Within r2SCAN+rVV10, TlIn5Se7 in #11 is found to have a dE_g/dP of -89.9 meV/GPa, a computed bandgap volume deformation potential αV of 3.77 eV, a computed direct band gap deformation potential ∂Eg,dir/∂ln V of 3.77 eV and a bulk modulus −V(∂P/∂V) of 42.0 GPa. CaNb2S4 in #57 was studied in r²SCAN, where its dE_g/dP equals 4.4 meV/GPa, its computed bandgap volume deformation potential αV equals -0.38 eV, its computed direct band gap deformation potential ∂Eg,dir/∂ln V equals -0.48 eV and its bulk modulus −V(∂P/∂V) equals 86.4 GPa. MgBe2Se3 in #9 was studied in r²SCAN, where its dE_g/dP equals -30.8 meV/GPa, its computed bandgap volume deformation potential αV equals 2.07 eV, its computed direct band gap deformation potential ∂Eg,dir/∂ln V equals 1.80 eV and its bulk modulus −V(∂P/∂V) equals 67.0 GPa. Within r²SCAN, PbTi3O7 in #11 is found to have a dE_g/dP of -7.4 meV/GPa, a computed bandgap volume deformation potential αV of 1.09 eV and a bulk modulus −V(∂P/∂V) of 147 GPa. Within r²SCAN, Cu6GeMoS8 in F-43m is found to have a dE_g/dP of -1.7 meV/GPa, a computed bandgap volume deformation potential αV of 0.15 eV and a bulk modulus −V(∂P/∂V) of 86.1 GPa. Within r²SCAN, α-Li2MnSnS4 is found to have a dE_g/dP of -33.4 meV/GPa, a computed bandgap volume deformation potential αV of 1.31 eV, a computed direct band gap deformation potential ∂Eg,dir/∂ln V of 0.87 eV, a logarithmic volume derivative of the magnetic moment of 0.03 and a bulk modulus −V(∂P/∂V) of 39.3 GPa. Within r²SCAN, Sr2AgRuO6 in #146 is found to have a dE_g/dP of 22.1 meV/GPa, a computed bandgap volume deformation potential αV of -2.19 eV, a computed direct band gap deformation potential ∂Eg,dir/∂ln V of -2.20 eV, a logarithmic volume derivative of the magnetic moment of -1.11 and a bulk modulus −V(∂P/∂V) of 99.1 GPa. Au3VSe4 in #215 was studied in r2SCAN+rVV10, where its dE_g/dP equals 57.3 meV/GPa, its computed bandgap volume deformation potential αV equals -2.05 eV, its computed direct band gap deformation potential ∂Eg,dir/∂ln V equals -1.45 eV and its bulk modulus −V(∂P/∂V) equals 35.8 GPa. CsBe4(BO3)3 in #62 was studied in r²SCAN, where its dE_g/dP equals 84.3 meV/GPa, its computed bandgap volume deformation potential αV equals -6.23 eV, its computed direct band gap deformation potential ∂Eg,dir/∂ln V equals -6.63 eV and its bulk modulus −V(∂P/∂V) equals 73.9 GPa. Within r²SCAN, Mg2C3 in Pnnm is found to have a dE_g/dP of -8.1 meV/GPa, a computed bandgap volume deformation potential αV of 0.76 eV, a computed direct band gap deformation potential ∂Eg,dir/∂ln V of -0.07 eV and a bulk modulus −V(∂P/∂V) of 94.4 GPa. In the lab, Mg2C3 (C2/m) shows a bulk modulus of 103 GPa (powder, X-ray diffraction in a diamond anvil cell). Within r²SCAN, MgCdS2 in #160 is found to have a dE_g/dP of 49.4 meV/GPa, a computed bandgap volume deformation potential αV of -2.96 eV, a computed direct band gap deformation potential ∂Eg,dir/∂ln V of -2.96 eV and a bulk modulus −V(∂P/∂V) of 59.8 GPa. Within r²SCAN, Er3CoGaS7 in #173 (remark: 4f levels left out; 4f moments left out) is found to have a dE_g/dP of -63.0 meV/GPa, a computed bandgap volume deformation potential αV of 4.26 eV, a computed direct band gap deformation potential ∂Eg,dir/∂ln V of 4.26 eV, a logarithmic volume derivative of the magnetic moment of -0.04 and a bulk modulus −V(∂P/∂V) of 67.7 GPa. Ga2SbOCl7 in #11 was studied in r2SCAN+rVV10, where its dE_g/dP equals -190 meV/GPa, its computed bandgap volume deformation potential αV equals 1.93 eV, its computed direct band gap deformation potential ∂Eg,dir/∂ln V equals 1.69 eV and its bulk modulus −V(∂P/∂V) equals 10.2 GPa. Within r2SCAN+rVV10, Na4SiSe4 in #62 is found to have a dE_g/dP of 80.1 meV/GPa, a computed bandgap volume deformation potential αV of -1.78 eV, a computed direct band gap deformation potential ∂Eg,dir/∂ln V of -1.78 eV and a bulk modulus −V(∂P/∂V) of 22.2 GPa. C10H10Cl2 in #4 was studied in r2SCAN+rVV10, where its dE_g/dP equals -131 meV/GPa, its computed bandgap volume deformation potential αV equals 1.62 eV, its computed direct band gap deformation potential ∂Eg,dir/∂ln V equals 1.03 eV and its bulk modulus −V(∂P/∂V) equals 12.4 GPa. Within r2SCAN+rVV10, La5InTe8 in I-4 is found to have a dE_g/dP of -65.9 meV/GPa, a computed bandgap volume deformation potential αV of 3.30 eV, a computed direct band gap deformation potential ∂Eg,dir/∂ln V of 2.30 eV and a bulk modulus −V(∂P/∂V) of 50.1 GPa. RuSeS in #43 was studied in r²SCAN, where its dE_g/dP equals 10.5 meV/GPa, its computed bandgap volume deformation potential αV equals -1.58 eV, its computed direct band gap deformation potential ∂Eg,dir/∂ln V equals -3.18 eV and its bulk modulus −V(∂P/∂V) equals 151 GPa. CsPb3Br7 in C2/m was studied in r2SCAN+rVV10, where its dE_g/dP equals -42.7 meV/GPa, its computed bandgap volume deformation potential αV equals 0.95 eV, its computed direct band gap deformation potential ∂Eg,dir/∂ln V equals 1.32 eV and its bulk modulus −V(∂P/∂V) equals 22.2 GPa. LiSm2IrO6 in P21/c was studied in r²SCAN (remark: 4f levels left out; 4f moments left out), where its dE_g/dP equals -3.5 meV/GPa, its computed bandgap volume deformation potential αV equals 0.45 eV, its computed direct band gap deformation potential ∂Eg,dir/∂ln V equals 0.45 eV, its logarithmic volume derivative of the magnetic moment equals 0.23 and its bulk modulus −V(∂P/∂V) equals 131 GPa. Within r²SCAN, Ba2PdZrO6 in #225 is found to have a dE_g/dP of 25.6 meV/GPa, a computed bandgap volume deformation potential αV of -4.23 eV, a computed direct band gap deformation potential ∂Eg,dir/∂ln V of -4.23 eV and a bulk modulus −V(∂P/∂V) of 165 GPa. C13H12AgN3S2 in #2 was studied in r2SCAN+rVV10, where its dE_g/dP equals -52.8 meV/GPa, its computed bandgap volume deformation potential αV equals 0.68 eV, its computed direct band gap deformation potential ∂Eg,dir/∂ln V equals 0.34 eV and its bulk modulus −V(∂P/∂V) equals 12.8 GPa. Within r2SCAN+rVV10, C17H14Cu2I2NP in P-1 is found to have a dE_g/dP of -172 meV/GPa, a computed bandgap volume deformation potential αV of 1.63 eV and a bulk modulus −V(∂P/∂V) of 9.5 GPa. RbNbO(AsO4)Cl in P4/nmm was studied in r²SCAN, where its dE_g/dP equals -104 meV/GPa, its computed bandgap volume deformation potential αV equals 3.24 eV, its computed direct band gap deformation potential ∂Eg,dir/∂ln V equals 3.41 eV and its bulk modulus −V(∂P/∂V) equals 31.0 GPa. Within r2SCAN+rVV10, C12H18Au2CuN6 in #4 is found to have a dE_g/dP of -15.8 meV/GPa, a computed bandgap volume deformation potential αV of 0.17 eV, a computed direct band gap deformation potential ∂Eg,dir/∂ln V of 0.13 eV and a bulk modulus −V(∂P/∂V) of 10.8 GPa. Within r2SCAN+rVV10, B1 MgTe is found to have a dE_g/dP of 11.5 meV/GPa, a computed bandgap volume deformation potential αV of -0.59 eV, a computed direct band gap deformation potential ∂Eg,dir/∂ln V of -3.37 eV and a bulk modulus −V(∂P/∂V) of 51.7 GPa. Within r2SCAN+rVV10, CuVP2S6 in #1 is found to have a dE_g/dP of -39.4 meV/GPa, a computed bandgap volume deformation potential αV of 1.14 eV, a computed direct band gap deformation potential ∂Eg,dir/∂ln V of 1.09 eV, a logarithmic volume derivative of the magnetic moment of 0.17 and a bulk modulus −V(∂P/∂V) of 28.8 GPa. GaSnF5 in #71 was studied in r²SCAN, where its dE_g/dP equals -65.9 meV/GPa, its computed bandgap volume deformation potential αV equals 5.05 eV, its computed direct band gap deformation potential ∂Eg,dir/∂ln V equals 2.93 eV and its bulk modulus −V(∂P/∂V) equals 76.7 GPa. Within r2SCAN+U, LiMn(SO4)(OH) in P21/c is found to have a dE_g/dP of 33.4 meV/GPa, a computed bandgap volume deformation potential αV of -1.49 eV, a computed direct band gap deformation potential ∂Eg,dir/∂ln V of -1.93 eV, a logarithmic volume derivative of the magnetic moment of 0.03 and a bulk modulus −V(∂P/∂V) of 44.7 GPa. BaCaMgAs2 in Cmc21 was studied in r2SCAN+rVV10, where its dE_g/dP equals -57.0 meV/GPa, its computed bandgap volume deformation potential αV equals 2.51 eV, its computed direct band gap deformation potential ∂Eg,dir/∂ln V equals 2.39 eV and its bulk modulus −V(∂P/∂V) equals 44.0 GPa. Within r²SCAN, Rb2TiO3 in #64 is found to have a dE_g/dP of 33.3 meV/GPa, a computed bandgap volume deformation potential αV of -1.15 eV, a computed direct band gap deformation potential ∂Eg,dir/∂ln V of -0.92 eV and a bulk modulus −V(∂P/∂V) of 34.5 GPa. CaPtF6 in #148 was studied in r²SCAN, where its dE_g/dP equals -3.0 meV/GPa, its computed bandgap volume deformation potential αV equals 0.05 eV, its computed direct band gap deformation potential ∂Eg,dir/∂ln V equals -0.40 eV and its bulk modulus −V(∂P/∂V) equals 16.3 GPa. CrSiF6·4H2O in #14 was studied in r2SCAN+U+rVV10, where its dE_g/dP equals -23.3 meV/GPa, its computed bandgap volume deformation potential αV equals 0.60 eV, its computed direct band gap deformation potential ∂Eg,dir/∂ln V equals 0.56 eV, its logarithmic volume derivative of the magnetic moment equals 0.00 and its bulk modulus −V(∂P/∂V) equals 25.8 GPa.